Simulation summary

- ordered Mo0.5W0.5B4 (#12), uniaxial strain ε = -1.2% along [001]: DFT (PBEsol) electronic density of states near the Fermi level (within about 0.2 eV) 0.092 states/eV per atom, energy difference ΔE with respect to the unstrained lattice 2.479 meV atom⁻¹, uniaxial stress (tension positive) -7.864 GPa
- calcium bismuth tin oxide CaBi2SnO6 (#148): SCAN (remark: doubtful) hole conductivity effective mass (directional harmonic mean) 3.836 m_0
- SnSi3CGe3 (Cm): HSE06@PBE (remark: doubtful: the step to a band edge, which was taken from another method's bands, may not hold here) calculated VBM–CBM gap 0.42 eV
- SrMn2SbBi (#156): DFT (LDA) largest local spin magnetic moment μ_spin 3.368 μB
- filled skutterudite LaRu4Sb12: DFT (PBE) volume per atom 24.3 Å^3/atom
- intermetallic Ni2Y (#227): DFT (PBEsol) electronic density of states near the Fermi level (within about 0.2 eV) 0.493 states/eV per atom
- barium lead tantalum sulfide Ba3Pb3Ta4S16 (#12): DFT (PBE) (remark: doubtful: it includes the strain energy of another functional's geometry) enthalpy of formation -1.07 eV atom⁻¹
- indium scandium oxide InScO3 (#156): DFT (LDA) electron effective mass m* 0.37 m_0
- CsK2MnF7 (P4/mbm): PBE+U volume per atom 17.8 Å^3/atom
- strontium manganese iron oxide Sr2MnFeO6 (#123): DFT (LDA) electronic density of states near the Fermi level (within about 0.2 eV) 0.363 states/eV per atom, spin polarization near the Fermi level 36.02 %, largest local spin magnetic moment μ_spin 2.656 μB
- barium zirconium titanium oxide Ba2ZrTiO6 (#123), applied [100]–[001] shear of +3.6%: DFT (PBEsol) calculated VBM–CBM gap 1.81 eV; vs experiment: unstrained Ba2ZrTiO6 (alloy, Pm-3m): band gap = 3.3 eV (diffuse reflectance)
- intermetallic Ru2CoNi (#187): DFT (PBEsol) (remark: doubtful) unit cell dimension c 8.093 Å
- intermetallic RuCu (#187), in the CoCu lattice: DFT (PBEsol) calculated VBM–CBM gap 0.00 eV
- intermetallic Ru2PtAgAl (#107): DFT (PBE) volume per atom 14.9 Å^3/atom
- cubic perovskite SrCoO3 (Pm-3m): LDA+U electronic density of states near the Fermi level (within about 0.2 eV) 0.554 states/eV per atom, spin polarization near the Fermi level -61.88 %, largest local spin magnetic moment μ_spin 2.345 μB; vs experiment: ordered moment = 2.5 μB (cubic perovskite, single crystal, for Co, high-pressure synthesis)
- aluminum indium nitride AlIn2N3 (#9): PET-OMat-S (machine-learned potential) volume per atom 14.0 Å^3/atom
- hafnium zirconium ruthenium nitride Hf2ZrRuN4 (#47), ε_biax = +1.6% in the (001) plane, all other strains zero: DFT (PBE) electronic density of states near the Fermi level (within about 0.2 eV) 0.355 states/eV per atom, energy difference ΔE with respect to the unstrained lattice 10.56 meV atom⁻¹, average in-plane normal stress (+ tensile, − compressive) 9.148 GPa
- AlB2P2As (#44), uniaxial strain ε = -2% along [010]: DFT (PBEsol) volume per atom 14.7 Å^3/atom
- scandium indium aluminum nitride ScIn3Al2N6 (#8): DFT (PBEsol) calculated VBM–CBM gap 1.19 eV
- intermetallic RuMo (#221): DFT (PBE) density 10.86 g/cm^3, average nearest-neighbor distance 2.695 Å, a 3.112 Å, average Ru-site bond length (8 nearest neighbors) 2.695 Å
- titanium cobalt germanide TiCo6Ge6 (#191): DFT (PBEsol) enthalpy of formation -0.38 eV atom⁻¹
- CuPt-ordered GaP0.5As0.5: PBE+D3 enthalpy of formation -0.41 eV atom⁻¹
- ordered PbSe0.5Te0.5 (#123): DFT (r2SCAN) calculated VBM–CBM gap 0.43 eV; vs experiment: PbSe0.5Te0.5 (alloy, Fm-3m): band gap = 0.3 eV (300 K, optical gap)
- cubic SrHfO3 (Pm-3m): DFT (PBEsol) enthalpy of formation -3.47 eV atom⁻¹; vs experiment: SrHfO3 (monoclinic): formation enthalpy = -1827 kJ/mol